Q: What does DFT-r2SCAN give for zinc-blende GaN (space group F-43m)?
A: The V/N is 11 Å³ per atom.
Measurements on GaN (P63mc) find a volume of 11.52 Å³/atom (diffraction).

Task: estimate the r²SCAN+rVV10 result for Tl2S3 (space group Cc).
Answer: V/N 26 Å³ per atom

Q: What does DFT-r2SCAN give for monoclinic Mg2Ni9O13 (space group Cm, no. 8)?
A: The V/N is 9 Å³ per atom.

Q: What does HSE06+D3 give for monoclinic SbPO4 (antimony(III) phosphate) (space group P21/m, no. 11)?
A: The V/N is 13 Å³ per atom.

Q: What does r²SCAN+rVV10 give for cubic InBi (indium bismuthide) (space group Fm-3m, no. 225)?
A: The V/N is 30 Å³ per atom.
In the lab, InBi (P4/nmm) shows a volume of 29.88 Å³/atom (diffraction).

Q: What does DFT-r2SCAN give for cubic Sc2Ge2O7 (scandium pyrogermanate) (space group Fd-3m, no. 227)?
A: The V/N is 10 Å³ per atom.

Q: What does DFT-r2SCAN give for rhombohedral Li3V5O8 (space group R-3m, no. 166)?
A: The V/N is 9 Å³ per atom.

Task: estimate the DFT-r2SCAN result for Cs3Te22 (space group I4/m).
Answer: V/N 39 Å³ per atom